{"formula": "MoS2", "sg": "Pa-3", "case": "at 2 GPa", "xc": "rev-vdW-DF2", "remark": "doubtful", "spin polarisation near the Fermi level [%]": 6.89}
{"formula": "pyrochlore Lu2V2O7", "sg": "Fd-3m", "xc": "PBEsol", "spin polarisation near the Fermi level [%]": 97.82, "largest spin moment on one atom [μB]": 1.001, "lab value": "ordered moment = 0.97 μB (powder, for V, 5 K, SQUID saturation moment per V)"}